| Crystal | Space group | Functional | Remark | E_form [eV/atom] | lab value |
|---|---|---|---|---|---|
| CsNa2Sb | Fm-3m, cubic | DFT (PBEsol) | - | -0.39 | - |
| Ba2CaSrTe4 | P2/m, monoclinic | DFT-LDA | - | -1.86 | - |
| MoCo2Cu | I4/mmm | RPA@r2SCAN | doubtful: it includes the strain energy of another functional's geometry | 0.15 | - |
| C3Ge7Si4 | R3m, rhombohedral | r2SCAN meta-GGA | - | 0.40 | - |
| LaFeO3 | Imma | LAK | doubtful: it includes the strain energy of another functional's geometry | -2.87 | LaFeO3 (Pnma): formation enthalpy -1351 kJ/mol (compiled experimental thermochemistry) |
| GeMn3 | P6_3/mmc, hexagonal | DFT (PBEsol) | - | -0.10 | - |
| Sc2SeTe | Cm, monoclinic | SevenNet-l3i5 (machine-learned potential) | - | -1.33 | - |
| MgGa2SnO6 | P-3m1 | DFT-LDA | doubtful: it relaxed to a cell whose proportions differ from the given one's by over 8% | -2.29 | - |
| O6Pb2SnTi | Fm-3m, cubic | SevenNet-l3i5 (machine-learned potential) | - | -1.83 | - |
| Al3Se4 | R-3m, rhombohedral | rev-vdW-DF2 | - | -0.76 | - |
| HfTe2 | P6_3mc, hexagonal | optB88-vdW | - | -0.86 | - |
| Cd2PbSe2Te | P3m1, trigonal | rMS-RPBEl | - | -0.37 | - |